Simulation summary

r²SCAN+U+rVV10 predicts that MnSrTlCl6 (No. 147) has a mean atomic volume of 28.0 Å³/atom.

DFT-r2SCAN predicts that Ru5NbSi4 (No. 123) has a mean atomic volume of 13.0 Å³/atom.

r²SCAN+U+rVV10 predicts that CsMnTiBr6 (C2) has a mean atomic volume of 36.2 Å³/atom.

DFT-r2SCAN predicts that FeZrScSi2 (No. 12) has a mean atomic volume of 16.3 Å³/atom.

DFT-r2SCAN gives BaHf3N4 (P63/mmc) a mean atomic volume of 13.4 Å³/atom.

DFT-r2SCAN gives Sr2YScS4 (P2/m) a mean atomic volume of 22.8 Å³/atom.

DFT-r2SCAN predicts that CuNi14Co (No. 38) has a mean atomic volume of 10.6 Å³/atom.

DFT-r2SCAN gives LaZnB5O10 (lanthanum zinc pentaborate) (No. 14) a mean atomic volume of 9.4 Å³/atom. In the lab, it shows a volume of 9.43 Å³/atom (295 K, diffraction).

DFT-r2SCAN gives RuBaSi (No. 129) a mean atomic volume of 29.8 Å³/atom.

r²SCAN+rVV10 predicts that C18S2F10 (No. 2) has a mean atomic volume of 11.8 Å³/atom. Measurements on C18S2F10 (P-1) find a volume of 12.09 Å³/atom (90 K, diffraction).

r²SCAN+rVV10 gives C24H30N8O6S2 (No. 2) a mean atomic volume of 9.6 Å³/atom.

DFT-r2SCAN predicts that Ca5TiSn4B10O30 (No. 2) has a mean atomic volume of 10.9 Å³/atom.

DFT-r2SCAN predicts that Ti2VZnN (P4/mmm) has a mean atomic volume of 13.2 Å³/atom.

DFT-r2SCAN predicts that Rh9FeMn2 (No. 123) has a mean atomic volume of 13.6 Å³/atom.

DFT-r2SCAN predicts that Co2YGeB (No. 107) has a mean atomic volume of 13.5 Å³/atom.

DFT-r2SCAN predicts that Pd3Sr2Sb2 (No. 12) has a mean atomic volume of 24.1 Å³/atom.

r²SCAN+rVV10 gives PuPbAg2Br8 (No. 2) a mean atomic volume of 31.1 Å³/atom.

DFT-r2SCAN predicts that Pt8Y2Sb (No. 38) has a mean atomic volume of 19.2 Å³/atom.

DFT-r2SCAN predicts that ordered Ba0.5Sr0.5InSn (No. 194) has a mean atomic volume of 33.5 Å³/atom.

DFT-r2SCAN predicts that RuFe (No. 123) has a mean atomic volume of 13.0 Å³/atom.

DFT-r2SCAN predicts that Sc2CoNiGa (Imm2) has a mean atomic volume of 15.6 Å³/atom.

DFT-r2SCAN predicts that CeY2Cu2Al7 (R-3m) has a mean atomic volume of 18.6 Å³/atom.

r²SCAN+rVV10 predicts that PtMnS4 (No. 12) has a mean atomic volume of 18.8 Å³/atom.

DFT-r2SCAN predicts that Cu2Pd4Ni5 (No. 2) has a mean atomic volume of 12.4 Å³/atom.

DFT-r2SCAN gives Sn4PtRh3La2 (No. 115) a mean atomic volume of 22.1 Å³/atom.

DFT-r2SCAN predicts that Rh3CaSi2 (No. 191) has a mean atomic volume of 16.1 Å³/atom.

r²SCAN+rVV10 gives PrNa3Cl6 (No. 146) a mean atomic volume of 26.5 Å³/atom.

r²SCAN+U predicts that Mn4MgSi8O22 (No. 1) has a mean atomic volume of 11.7 Å³/atom.

r²SCAN+rVV10 predicts that C12H14Cl2O5S (P-1) has a mean atomic volume of 10.2 Å³/atom.

DFT-r2SCAN predicts that Pt3La2Si (No. 25) has a mean atomic volume of 22.4 Å³/atom.

r²SCAN+rVV10 predicts that PuAcNa2Te4 (No. 10) has a mean atomic volume of 34.5 Å³/atom.

r²SCAN+rVV10 gives InSr2NaCl8 (No. 10) a mean atomic volume of 28.5 Å³/atom.